First-principles data

1. orthorhombic SnS in Pnma: PET-OMat-S (machine-learned potential) cell volume per atom 25.7 Å3/atom; vs experiment: volume = 24.19 Å³/atom (diffraction)
2. La2Sc4In3Ga3 in I4/mmm: GGA-PBEsol cell volume per atom 22.3 Å3/atom
3. Na2Hg2TeSe in C2/m: GGA-PBEsol cell volume per atom 29.4 Å3/atom
4. TaNb$_2$ in Fd-3m: DFT-LDA cell volume per atom 17.6 Å3/atom
5. AlInSe$_4$ in C2/m: r2SCAN+rVV10 cell volume per atom 24.3 Å3/atom
6. ZrTe$_2$ in R-3m: r2SCAN+D3(BJ)-ATM+SOC cell volume per atom 32.1 Å3/atom
7. Al$_2$AsBi in R3m: r²SCAN cell volume per atom 27.3 Å3/atom
8. SrB$_2$SiO$_6$ in R-3: MACE-MPA-0 (machine-learned potential) cell volume per atom 10.4 Å3/atom
9. TeP$_2$O$_6$F$_2$ in P-3, -0.5% biaxial strain in the (0001) plane: HSE06+D3 cell volume per atom 14.5 Å3/atom
10. HfTiMoCu in P4mm: PET-OMat-S (machine-learned potential) cell volume per atom 16.5 Å3/atom
11. Pb4Cd2Se5Te in P-3m1, -0.75% biaxial strain in the (0001) plane: GGA-PBEsol cell volume per atom 26.9 Å3/atom
12. FeVO$_4$ in F222: HSE cell volume per atom 10.9 Å3/atom; vs experiment: FeVO4 (Cmcm): volume = 11.86 Å³/atom (diffraction)